First-principles data

Pb2SSe in I41/amd (at 1 GPa) was studied in DSH, where its computed band gap equals 0.49 eV. Experimentally, PbS0.5Se0.5 (alloy, Fm-3m) at ambient pressure has a band gap of 0.33 eV (300 K).

Within r2SCAN+D3(BJ), TeOS in #11 is found to have a computed band gap of 1.82 eV.

Within PBE0, dilithium oxide in #136 (biaxial ε_∥ = -2.4%, (110) plane) is found to have a computed band gap of 5.81 eV. As measured, unstrained Li2O (Fm-3m) has a band gap of 8.0 eV (single crystal).

indium orthoniobate in #63 was studied in hybrid DFT (HSE06), where its computed band gap equals 4.91 eV.

AsPO2F6 in #2 was studied in PBE0+SOC, where its computed band gap equals 7.99 eV.

CoPb2I6 in #12 was studied in M08-SO, where its computed band gap equals 4.94 eV.

Within AM05, aluminium nitride in #225 (biaxial ε_∥ = -1%, (110) plane) is found to have a computed band gap of 4.55 eV. Experimentally, unstrained AlN (phase not stated) has a band gap of 6.2 eV (298 K, second group's measurement, ±0.1 eV, optical absorption).

InGa3Al2As6 in Pmm2 (on the lattice of InGa3Al2P6) was studied in DFT (PBEsol), where its computed band gap equals 0.88 eV.